Calculated properties

- MgCr2O4 in Cmcm: vdW-DF3-opt2 μ_spin(Cr) 2.23 μB; vs measured: MgCr2O4 (phase not stated): ordered moment 2.63 μB (for Cr, 4.2 K)
- spinel ZnCr2S4 in Fd-3m: PBE+D3 (remark: D3 may have made this false) μ_spin(Cr) 2.60 μB
- L12 CrPt3 in No. 221: DFT (LDA) μ_spin(Cr) 2.48 μB, μ_spin(Pt) 0.00 μB; vs measured: ordered moment 2.88 μB (for Cr, polarized neutron diffraction), ordered moment 0.27 μB (Cu3Au type, for Pt, ordered state)
- CrF3 in No. 167: PBE0 μ_spin(Cr) 2.42 μB; vs measured: ordered moment 3 μB (rhombohedral VF3 type, for Cr, neutron diffraction)